{"compound": "GeSb2Te4", "space_group": "R3m", "system": "Bi substituting for Sb (site 2 of 2), 1 in 8", "method": "HSE06@PBE", "calculated largest spacing between adjacent energy levels near the Fermi level [eV]": 0.431, "calculated HOMO-LUMO gap [eV]": 0.431}
{"compound": "HfZrS3Se", "system": "P substituting for S (site 1 of 3) in a sheet, 16.7% P", "method": "PBE", "calculated largest spacing between adjacent energy levels near the Fermi level [eV]": 0.403, "calculated HOMO-LUMO gap [eV]": 0.000}
{"compound": "zinc-blende CdSe", "space_group": "F-43m", "system": "Te substituting for Se, 1 in 16", "method": "HSE06@PBE", "calculated largest spacing between adjacent energy levels near the Fermi level [eV]": 1.336, "calculated HOMO-LUMO gap [eV]": 1.336, "lab value": "undoped CdSe (zincblende, F-43m): band gap = 1.7 eV (300 K)"}
{"compound": "Ta2O5", "space_group": "Pmmn", "system": "N substituting for O (site 3 of 3), 10% N", "method": "PBEsol", "remark": "doubtful: the moment doesn't fit the electron count, so bands are partly filled on this k-mesh", "calculated largest spacing between adjacent energy levels near the Fermi level [eV]": 0.931, "calculated HOMO-LUMO gap [eV]": 0.000, "lab value": "undoped Ta2O5 (Amm2): band gap = 4.0 eV (powder, diffuse reflectance)"}
{"compound": "In3GaTeSe3", "space_group": "P3m1", "system": "I substituting for Se (site 1 of 3), 1 in 12", "method": "HSE06", "calculated largest spacing between adjacent energy levels near the Fermi level [eV]": 0.775, "calculated HOMO-LUMO gap [eV]": 0.000}
{"compound": "α-LiH2N", "space_group": "I-4", "system": "neutral H vacancy (site 1 of 2), 64-atom cell", "method": "HSE03", "remark": "doubtful", "calculated largest spacing between adjacent energy levels near the Fermi level [eV]": 2.463}
{"compound": "trigonal WMoSe3Te", "space_group": "P3m1", "system": "Sb atom occupying a Te lattice site, 1 in 4", "method": "HSEsol", "remark": "doubtful", "calculated largest spacing between adjacent energy levels near the Fermi level [eV]": 0.801, "total spin magnetic moment of the cell [Bohr magnetons]": 0.497, "maximum site-projected spin moment [Bohr magnetons]": 0.058}
{"compound": "Al3PAsSb", "space_group": "Cm", "system": "neutral P-on-Sb antisite, 36-atom cell", "method": "HSE06", "calculated largest spacing between adjacent energy levels near the Fermi level [eV]": 1.631, "calculated HOMO-LUMO gap [eV]": 1.631}
{"compound": "TiSiC2", "space_group": "R3m", "system": "Sb substituting for Si, 1 in 7", "method": "HSE03", "calculated largest spacing between adjacent energy levels near the Fermi level [eV]": 1.744, "calculated HOMO-LUMO gap [eV]": 0.000}
{"compound": "rhombohedral ordered Al1.5Ga0.5O3", "space_group": "R3", "system": "Zn atom occupying a Ga lattice site, 1 in 4", "method": "r2SCAN0", "calculated largest spacing between adjacent energy levels near the Fermi level [eV]": 6.721, "calculated HOMO-LUMO gap [eV]": 0.000, "total spin magnetic moment of the cell [Bohr magnetons]": 1, "maximum site-projected spin moment [Bohr magnetons]": 0.120, "lab value": "Al1.5Ga0.5O3 (alloy, R-3c): band gap = 7.88 eV (film, XPS energy-loss onset)"}
{"compound": "HgZnTe2", "space_group": "P-4m2", "system": "neutral Zn vacancy, 32-atom cell", "method": "PBE+D3", "calculated largest spacing between adjacent energy levels near the Fermi level [eV]": 0.501, "calculated HOMO-LUMO gap [eV]": 0.000}
{"compound": "orthorhombic MgCdS2O8", "space_group": "Amm2", "system": "N atom occupying an O lattice site (site 2 of 4), 12.5% N", "method": "r2SCAN", "calculated largest spacing between adjacent energy levels near the Fermi level [eV]": 2.072, "calculated HOMO-LUMO gap [eV]": 1.286}
{"compound": "chlorargyrite (silver chloride)", "system": "S atom occupying a Cl lattice site, 12.5% S", "method": "HSE03", "calculated largest spacing between adjacent energy levels near the Fermi level [eV]": 1.692, "calculated HOMO-LUMO gap [eV]": 0.000, "total spin magnetic moment of the cell [Bohr magnetons]": 0.997, "maximum site-projected spin moment [Bohr magnetons]": 0.223, "lab value": "undoped AgCl (Fm-3m): band gap = 3.3 eV (approximate)"}
{"compound": "rock-salt BaS", "space_group": "Fm-3m", "system": "neutral O interstitial, 32-atom cell", "method": "r2SCAN", "calculated largest spacing between adjacent energy levels near the Fermi level [eV]": 2.614, "calculated HOMO-LUMO gap [eV]": 2.614, "lab value": "undoped BaS (NaCl type, Fm-3m): band gap = 3.81 eV (single crystal, 2 K, indirect, X conduction band to Gamma valence band)"}
{"compound": "cubic ordered Ga0.25Al0.75N", "space_group": "P-43m", "system": "neutral vacant N site, 32-atom cell", "method": "r2SCAN", "calculated largest spacing between adjacent energy levels near the Fermi level [eV]": 2.590, "calculated HOMO-LUMO gap [eV]": 0.000, "lab value": "Ga0.25Al0.75N (alloy, wurtzite, P63mc): band gap = 5.25 eV (film, 300 K, deep-UV photoluminescence)"}
{"compound": "hexagonal diamond (carbon)", "system": "neutral H at an interstitial site, 72-atom cell", "method": "PBE0@PBE", "calculated largest spacing between adjacent energy levels near the Fermi level [eV]": 3.104, "calculated HOMO-LUMO gap [eV]": 3.104, "total spin magnetic moment of the cell [Bohr magnetons]": 1, "maximum site-projected spin moment [Bohr magnetons]": 0.205, "lab value": "undoped C (diamond, Fd-3m): band gap = 5.45 eV"}
{"compound": "monoclinic YScSi2O7", "space_group": "C2", "system": "Ga atom occupying a Si lattice site, 1 in 6", "method": "HSEsol", "calculated largest spacing between adjacent energy levels near the Fermi level [eV]": 4.798, "calculated HOMO-LUMO gap [eV]": 1.588, "total spin magnetic moment of the cell [Bohr magnetons]": 1, "maximum site-projected spin moment [Bohr magnetons]": 0.681}
{"compound": "zinc-blende MgSe", "space_group": "F-43m", "system": "Al substituting for Mg, 3.7% Al", "method": "HSE06", "calculated largest spacing between adjacent energy levels near the Fermi level [eV]": 3.248, "calculated HOMO-LUMO gap [eV]": 0.000, "total spin magnetic moment of the cell [Bohr magnetons]": 1, "maximum site-projected spin moment [Bohr magnetons]": 0.058, "lab value": "undoped MgSe (zinc blende, F-43m): band gap = 4.05 eV (300 K)"}
{"compound": "MoSe2", "system": "sheet", "method": "HSE03", "calculated largest spacing between adjacent energy levels near the Fermi level [eV]": 1.962, "calculated HOMO-LUMO gap [eV]": 1.962}
{"compound": "orthorhombic ordered Sn0.25Si0.75O2", "space_group": "Immm", "method": "HSE06", "calculated largest spacing between adjacent energy levels near the Fermi level [eV]": 5.216, "calculated HOMO-LUMO gap [eV]": 5.216}
{"compound": "trigonal KRbAl2Ge2O8", "space_group": "P3", "system": "H atom occupying an O lattice site (site 3 of 4), 12.5% H", "method": "r2SCAN", "calculated largest spacing between adjacent energy levels near the Fermi level [eV]": 2.256, "calculated HOMO-LUMO gap [eV]": 0.707}
{"compound": "monoclinic SnGe4SiN8", "space_group": "C2/m", "method": "r2SCAN", "calculated largest spacing between adjacent energy levels near the Fermi level [eV]": 1.915, "calculated HOMO-LUMO gap [eV]": 1.915}
{"compound": "Zn3SSeTe", "space_group": "P3m1", "method": "PBE0@PBE", "calculated largest spacing between adjacent energy levels near the Fermi level [eV]": 1.867, "calculated HOMO-LUMO gap [eV]": 1.867}
{"compound": "hexagonal aluminum monoselenide (AlSe)", "space_group": "P-6m2", "method": "LDA", "calculated largest spacing between adjacent energy levels near the Fermi level [eV]": 1.127, "calculated HOMO-LUMO gap [eV]": 1.127}